DFT results

Task: estimate the HISS result for Y$_{3}$Ag$_{2}$Al$_{7}$ in C2/m.
Answer: density of states within about 0.4 eV of the Fermi level 0.277 states/eV per atom

Q: What does DFT (LDA) give for HfTiSi in Pnma (remark: doubtful: it includes the strain energy of another functional's geometry)?
A: The formation energy is -0.75 eV/atom.

Task: estimate the r²SCAN+rVV10 result for Hf2WTiTe8 in C2/m.
Answer: volume 28.3 Å³/atom

Task: estimate the vdW-DF3-opt1 result for Pd$_{3}$Ge$_{4}$(11$\bar{2}$0) in R$\bar{3}$m (9.8 Å thick layer).
Answer: density of states within about 0.2 eV of the Fermi level 0.373 states/eV per atom

Q: What does GAM give for Sc substituting for Zr (site 2 of 2) in Zr4Ti2NbN7 in R-3m (25% Sc)?
A: The density of states within about 0.4 eV of the Fermi level is 0.376 states/eV per atom.

Q: What does DFT-PBEsol give for a Sn-for-Al substitution in TiCo$_{2}$Al$_{2}$ in I4/mmm (1 of 10 replaced)?
A: The lattice constant a is 2.773 Å, the lattice constant c is 17.22 Å, the mean distance from the doped site to its 13 nearest neighbours is 2.778 Å and the change in volume per atom is 1.969 %.

Q: What does DFT-PBEsol give for Sc$_{3}$Pd$_{2}$(110) in P4/mmm (6.9 Å thick layer)?
A: The density of states within about 0.2 eV of the Fermi level is 1.026 states/eV per atom.

Q: What does BLYP give for a Ti-for-Ta substitution in Zr$_{2}$TaMoC$_{4}$ in P1 (1 of 4 replaced) (remark: doubtful: it includes the strain energy of another functional's geometry)?
A: The substitution energy is -0.56 eV.

Task: estimate the DFT-r2SCAN result for a Cu-for-Li substitution (site 2 of 2) in hexagonal dilithium peroxide (Cu doping level: 2.78%).
Answer: lattice constant a 3.089 Å, lattice constant c 7.877 Å, mean distance from the doped site to its 6 nearest neighbours 2.020 Å and change in volume per atom 2.723 %

Task: estimate the HSE06+D3 result for a 2D form of CdAt$_{2}$ in R$\bar{3}$m (2 ML).
Answer: calculated band gap 2.54 eV

Task: estimate the DFT-r2SCAN result for scheelite-type rubidium perrhenate(001) (6.5 Å thick layer).
Answer: surface energy 0.18 J/m2

Q: What does DFT-HSE06 give for a Ba-for-Y substitution in orthorhombic lanthanum yttriate in Pnma (Ba doping level: 12.5%)?
A: The lattice constant a is 6.118 Å, the lattice constant b is 8.681 Å, the lattice constant c is 5.935 Å, the mean distance from the doped site to its 6 nearest neighbours is 2.569 Å and the change in volume per atom is 3.830 %.

Q: What does DFT-PBEsol give for MgCoSn in P4/nmm?
A: The elastic constant C13 is 60.08 GPa, the elastic constant C33 is 138.6 GPa, the elastic constant C44 is 8.95 GPa, the largest spin moment on one atom is 0.143 μB and the Poisson's ratio (Hill average) is 0.356.

Task: estimate the DFT-r2SCAN result for CuGa$_{2}$S$_{3}$Br in P1.
Answer: volume 21.6 Å³/atom

Task: estimate the DFT-HSE06 result for SnNi$_{2}$S$_{3}$ in P$\bar{3}$m1 (remark: doubtful: this method may have relaxed the cell to another structure than the given one).
Answer: calculated band gap 0.81 eV

Task: estimate the SG4 result for Hf3IrAu2Al3 in P-62m (remark: doubtful: it includes the strain energy of another functional's geometry).
Answer: formation energy -0.76 eV/atom

Q: What does DFT-PBEsol give for Co$_{3}$Ga$_{4}$ in R$\bar{3}$m?
A: The formation energy is -0.31 eV/atom.

Q: What does HISS give for Ta$_{2}$Mn$_{3}$Si(10$\bar{1}$0) in P6$_{3}$/mmc (8.3 Å thick layer) (remark: doubtful: the cells may be in different spin or electronic states, so their differences needn't come from the stated change)?
A: The magnetic moment is 1.26 μB/atom.

Task: estimate the DFT (LDA) result for Ag$_{2}$CuInS$_{4}$(100) in I$\bar{4}$ (11.2 Å thick layer).
Answer: density of states within about 0.2 eV of the Fermi level 0.437 states/eV per atom

Q: What does DFT-r2SCAN give for USbTe in P4/nmm?
A: The density of states within about 0.4 eV of the Fermi level is 0.890 states/eV per atom, the spin polarisation near the Fermi level is 76.60 % and the largest spin moment on one atom is 2.569 μB.
As measured, USbTe (P4/nmm) has an ordered moment of 1.93 μB (tetragonal P4/nmm, single crystal, for U, magnetization).

Task: estimate the BEEF-vdW result for Rh$_{3}$Cu$_{7}$(110) in C2/m (7.0 Å thick layer).
Answer: work function 4.91 eV

Q: What does DFT-r2SCAN give for ScMnRuSi$_{2}$ in I$\bar{4}$m2?
A: The elastic constant C13 is 103.5 GPa, the elastic constant C33 is 267.3 GPa, the elastic constant C44 is 82.00 GPa, the largest spin moment on one atom is 3.053 μB, the Poisson's ratio (Hill average) is 0.284 and the longitudinal speed of sound in a polycrystal is 6.774 km/s.

Q: What does DFT-r2SCAN give for a neutral Al antisite on the Ga site in MgGaAlO$_{4}$ in C2/m (42-site supercell)?
A: The mean outward shift of the defect site's first shell of neighbours is -0.053 Å and the largest shift of a host atom is 0.072 Å.

Task: estimate the DD-RSH-CAM result for a neutral In vacancy in FrInO2 in I-42d (32-atom cell).
Answer: net spin moment of the cell 3 μB and largest spin moment on one atom 0.740 μB

Q: What does MEAM (force field) give for the (0001) surface of iridium (Ir) in R$\bar{3}$m (13.3 Å thick layer)?
A: The surface energy is 2.75 J/m2.

Q: What does DFT-r2SCAN give for TiNb$_{2}$Mo in Fm$\bar{3}$m?
A: The volume is 16.9 Å³/atom.

Task: estimate the DFT-r2SCAN result for the (0001) surface of Ag2CuAl2 in R-3m (10.7 Å film).
Answer: surface energy 1.01 J/m2

Q: What does DFT-HSE06 give for the (110) surface of Sc2NbZn in P4/mmm (6.5 Å film)?
A: The density of states within about 0.2 eV of the Fermi level is 0.707 states/eV per atom.

Q: What does DFT-r2SCAN give for La$_{2}$NiPtO$_{6}$(010) in P2$_{1}$/c (5.7 Å thick layer)?
A: The largest spin moment on one atom is 0.795 μB.

Task: estimate the DFT-PBEsol result for a Hf-for-Y substitution in ordered YAs$_{0.5}$Sb$_{0.5}$ in R$\bar{3}$m (1 of 14 replaced).
Answer: density of states within about 0.4 eV of the Fermi level 0.190 states/eV per atom

Q: What does DFT-r2SCAN give for Sc2Al3Si2 in C2/m?
A: The density is 3.183 g/cm³, the mean distance to the nearest neighbour is 2.547 Å, the lattice constant a is 9.637 Å, the lattice constant b is 3.909 Å, the lattice constant c is 6.368 Å and the β of the conventional cell is 99.14 °.

Q: What does DFT-r2SCAN give for ordered In$_{0.25}$Al$_{0.75}$P$_{0.25}$As$_{0.75}$ in R3m?
A: The lattice constant a is 4.057 Å and the lattice constant c is 39.70 Å.